[PBEsol] CsHg2GaTe4 (I222), (001) surface, 18.9 Å film: ionization potential (IP) = 5.29 eV
[PBEsol] tetragonal Fe3Co4Al (P4/mmm), ruthenium substituting for cobalt (RuCo), 1 in 16: substitutional energy = 0.49 eV
[HSE06] hexagonal Pt2B (P6_3/mmc), nickel substituting for platinum (NiPt), 1 in 16: substitutional energy = 0.27 eV
[HSE06] orthorhombic Ti5Ru6As(001) surface (Immm), 19.3 Å film: density of states N(E) averaged over approximately E_F ± 0.2 eV = 0.365 states/eV per atom
[rev-vdW-DF2] monoclinic W2ReS5Se (Cm): mean atomic volume = 18.2 Å3/atom
[LDA] monoclinic Ag4ZnIn2(100) surface (C2/m), 11.9 Å film (remark: doubtful): density of states N(E) averaged over approximately E_F ± 0.2 eV = 0.427 states/eV per atom
[rVV10] triclinic In2Te3 (P1): mean atomic volume = 34.5 Å3/atom [experimental value: In2Te3 (F-43m): volume 35.18 Å³/atom (diffraction)]
[r2SCAN] tetragonal MoPd3(100) surface (I4/mmm), 3.8 Å film: WF = 5.00 eV